{"formula": "Ti3IrSi4", "sg": "Pm", "case": "Ge substituting for Si (site 2 of 4), 6.25% Ge", "xc": "PBEsol", "lattice constant a [Å]": 4.913, "lattice constant b [Å]": 3.778, "lattice constant c [Å]": 6.140, "mean distance from the doped site to its 9 nearest neighbours [Å]": 2.612, "change in volume per atom [%]": 0.639}
{"formula": "cubic SrZrO3", "sg": "Pm-3m", "case": "N substituting for O, 16.7% N", "xc": "PBE", "lattice constant a [Å]": 4.202, "mean distance from the doped site to its 2 nearest neighbours [Å]": 2.155, "change in volume per atom [%]": 2.131}
{"formula": "AlTi", "sg": "C2/m, #12", "xc": "r²SCAN", "lattice constant a [Å]": 10.06, "lattice constant b [Å]": 2.948, "lattice constant c [Å]": 4.759}
{"formula": "ordered CdS0.5Se0.5", "sg": "P3m1, #156", "case": "Ag atom occupying a Cd lattice site (site 2 of 6), 16.7% Ag substitution", "xc": "r²SCAN", "lattice constant a [Å]": 4.201, "lattice constant c [Å]": 20.94, "mean distance from the doped site to its 4 nearest neighbours [Å]": 2.596, "change in volume per atom [%]": -1.784}
{"formula": "ZnSiN2", "sg": "R3m, #160", "case": "Li atom occupying a Zn lattice site, ε_biaxial = +0.8%, strain plane (0001) in the ordered-cell basis, doping level 1/7", "xc": "PBE+D3(BJ)", "lattice constant a [Å]": 3.084, "lattice constant c [Å]": 15.48, "mean distance from the doped site to its 4 nearest neighbours [Å]": 1.951, "change in volume per atom [%]": -0.131}
{"formula": "Si2GeN4", "sg": "P21/m, #11", "case": "C atom occupying a N lattice site (site 3 of 4), 1-in-16 replacement", "xc": "PBE", "lattice constant a [Å]": 7.789, "lattice constant b [Å]": 2.998, "lattice constant c [Å]": 7.861, "mean distance from the doped site to its 3 nearest neighbours [Å]": 1.853, "change in volume per atom [%]": 1.156}
{"formula": "MgCdZn2O4", "sg": "Pm", "case": "Ga substituting for Zn (site 2 of 2), 1 in 8", "xc": "PBEsol", "lattice constant a [Å]": 5.362, "lattice constant b [Å]": 3.303, "lattice constant c [Å]": 5.806, "mean distance from the doped site to its 4 nearest neighbours [Å]": 1.891, "change in volume per atom [%]": 0.571}
{"formula": "Ag11CuSn4", "sg": "Fmm2", "case": "Ga substituting for Sn (site 1 of 2), 1 in 8", "xc": "PBE", "lattice constant a [Å]": 9.597, "lattice constant b [Å]": 12.01, "lattice constant c [Å]": 10.46, "mean distance from the doped site to its 12 nearest neighbours [Å]": 2.945, "change in volume per atom [%]": -1.185}
{"formula": "P", "sg": "Cmce", "case": "As substituting for P, 1 in 24", "xc": "PBE+D3(BJ)", "lattice constant a [Å]": 3.332, "lattice constant b [Å]": 10.23, "lattice constant c [Å]": 4.198, "mean distance from the doped site to its 3 nearest neighbours [Å]": 2.366, "change in volume per atom [%]": 1.205}
{"formula": "Ga3NAs2", "sg": "P3m1", "xc": "PBEsol", "lattice constant a [Å]": 3.745, "lattice constant c [Å]": 9.264, "density [g/cm³]": 5.504, "mean distance to the nearest neighbour [Å]": 2.202, "shortest distance between two atoms [Å]": 1.940}
{"formula": "Pb3La5Cl", "sg": "P63/mcm, #193", "case": "Si atom occupying a Pb lattice site, 1-in-12 replacement", "xc": "r²SCAN", "lattice constant a [Å]": 9.698, "lattice constant c [Å]": 6.961, "mean distance from the doped site to its 13 nearest neighbours [Å]": 3.603, "change in volume per atom [%]": -1.220}
{"formula": "ScSbSe2Te", "sg": "R3m, #160", "xc": "PBE+D3(BJ)", "lattice constant a [Å]": 3.983, "lattice constant c [Å]": 28.63, "density [g/cm³]": 5.727, "mean distance to the nearest neighbour [Å]": 2.790, "mean spacing of the layers [Å]": 9.543}
{"formula": "Ga3PAs2", "sg": "P3m1, #156", "case": "Se atom occupying an As lattice site (site 1 of 4), 1-in-12 replacement", "xc": "LDA", "lattice constant a [Å]": 3.946, "lattice constant c [Å]": 19.15, "mean distance from the doped site to its 4 nearest neighbours [Å]": 2.514, "change in volume per atom [%]": 1.359}
{"formula": "Al3Ga2As4Sb", "sg": "Cm, #8", "case": "Zn atom occupying a Ga lattice site (next to 1 As and 3 Sb), 1-in-6 replacement", "xc": "PBEsol", "lattice constant a [Å]": 7.016, "lattice constant b [Å]": 4.053, "lattice constant c [Å]": 16.90, "mean distance from the doped site to its 4 nearest neighbours [Å]": 2.515, "change in volume per atom [%]": -0.648}
{"formula": "Mo3Ta3N4", "sg": "P4mm, #99", "case": "O atom occupying a N lattice site (site 4 of 4), 12.5% O substitution", "xc": "r²SCAN", "lattice constant a [Å]": 3.034, "lattice constant c [Å]": 12.60, "mean distance from the doped site to its 6 nearest neighbours [Å]": 2.221, "change in volume per atom [%]": 0.131}
{"formula": "Al4Ga2PAs5", "sg": "P3m1, #156", "case": "Hg atom occupying a Ga lattice site (site 1 of 2), 25% Hg substitution", "xc": "PBEsol", "lattice constant a [Å]": 3.977, "lattice constant c [Å]": 19.93, "mean distance from the doped site to its 4 nearest neighbours [Å]": 2.622, "change in volume per atom [%]": 1.474}
{"formula": "MoW2Si6", "sg": "Immm, #71", "xc": "PBE", "lattice constant a [Å]": 3.225, "lattice constant b [Å]": 7.868, "lattice constant c [Å]": 9.679, "density [g/cm³]": 8.548, "mean distance to the nearest neighbour [Å]": 2.608, "shortest distance between two atoms [Å]": 2.597}
{"formula": "Pt2SSe2Te", "sg": "P3m1, #156", "xc": "PBE+D3(BJ)", "lattice constant a [Å]": 3.801, "lattice constant c [Å]": 9.619, "density [g/cm³]": 9.763, "mean distance to the nearest neighbour [Å]": 2.533, "mean spacing of the layers [Å]": 9.619}
{"formula": "ordered HfSe0.75Te1.25", "sg": "P3m1, #156", "xc": "PBE+D3(BJ)", "lattice constant a [Å]": 3.810, "lattice constant c [Å]": 25.78}
{"formula": "VBGe2", "sg": "P3m1, #156", "xc": "PBEsol", "lattice constant a [Å]": 3.584, "lattice constant c [Å]": 5.306, "density [g/cm³]": 5.823, "mean distance to the nearest neighbour [Å]": 2.214, "shortest distance between two atoms [Å]": 2.149}
{"formula": "In2AsN", "sg": "P-4m2, #115", "case": "Si atom occupying a N lattice site, 12.5% Si substitution", "xc": "PBEsol", "lattice constant a [Å]": 3.964, "lattice constant c [Å]": 5.565, "mean distance from the doped site to its 4 nearest neighbours [Å]": 2.624, "change in volume per atom [%]": 3.353}
{"formula": "ZrHfCN", "sg": "R3m, #160", "case": "Ti atom occupying a Hf lattice site, 1-in-7 replacement", "xc": "PBE", "lattice constant a [Å]": 3.258, "lattice constant c [Å]": 16.00, "mean distance from the doped site to its 6 nearest neighbours [Å]": 2.265, "change in volume per atom [%]": -1.146}
{"formula": "NbRu3Al2", "sg": "Cmmm", "xc": "PBEsol", "lattice constant a [Å]": 4.287, "lattice constant b [Å]": 12.74, "lattice constant c [Å]": 3.072}
{"formula": "CuLaOTe", "sg": "P4/nmm, #129", "xc": "PBEsol", "lattice constant a [Å]": 4.135, "lattice constant c [Å]": 9.177, "density [g/cm³]": 7.325, "mean distance to the nearest neighbour [Å]": 2.501, "shortest distance between two atoms [Å]": 2.380, "measured": "a = 4.178 Å (single crystal, 153 K, single-crystal X-ray diffraction)"}
{"formula": "alpha-Ga", "xc": "PBE", "lattice constant a [Å]": 4.587, "lattice constant b [Å]": 7.783, "lattice constant c [Å]": 4.604, "measured": "a = 4.511, b = 7.645, c = 4.517 Å (diffraction, on the paper's own axes)"}
{"formula": "Cu2SeBr", "sg": "R3m", "case": "S substituting for Br, 1 in 7", "xc": "PBEsol", "lattice constant a [Å]": 3.842, "lattice constant c [Å]": 19.28, "mean distance from the doped site to its 4 nearest neighbours [Å]": 2.189, "change in volume per atom [%]": -1.903}
{"formula": "HfZr2TiO8", "sg": "I-4", "xc": "PBEsol", "lattice constant a [Å]": 5.013, "lattice constant c [Å]": 10.38, "density [g/cm³]": 6.837, "mean distance to the nearest neighbour [Å]": 1.974, "mean distance from Zr to its 4 nearest neighbours [Å]": 2.119}
{"formula": "Hf3TiN4", "sg": "I4/mmm", "case": "C substituting for N (next to 4 Hf and 2 Ti), 1 in 16", "xc": "PBE", "lattice constant a [Å]": 4.491, "lattice constant c [Å]": 8.992, "mean distance from the doped site to its 6 nearest neighbours [Å]": 2.212, "change in volume per atom [%]": 0.458}
{"formula": "IrTiO4", "sg": "Cmmm, #65", "case": "F atom occupying an O lattice site (next to 2 Ir and 1 Ti), 1-in-16 replacement", "xc": "r²SCAN", "lattice constant a [Å]": 6.432, "lattice constant b [Å]": 6.520, "lattice constant c [Å]": 3.065, "mean distance from the doped site to its 3 nearest neighbours [Å]": 2.092, "change in volume per atom [%]": 1.068}
{"formula": "Nb2Hf3C5", "sg": "R-3m, #166", "xc": "r²SCAN", "lattice constant a [Å]": 3.231, "lattice constant c [Å]": 39.64}
{"formula": "rock-salt PbTe", "sg": "Fm-3m, #225", "case": "Sb atom occupying a Pb lattice site, 6.25% Sb substitution", "xc": "PBEsol", "lattice constant a [Å]": 6.425, "mean distance from the doped site to its 6 nearest neighbours [Å]": 3.124, "change in volume per atom [%]": -0.534}
{"formula": "AlTaTiC", "sg": "P-3m1, #164", "case": "Si atom occupying an Al lattice site, 1-in-8 replacement", "xc": "PBEsol", "lattice constant a [Å]": 3.055, "lattice constant c [Å]": 13.63, "mean distance from the doped site to its 12 nearest neighbours [Å]": 2.925, "change in volume per atom [%]": -0.846}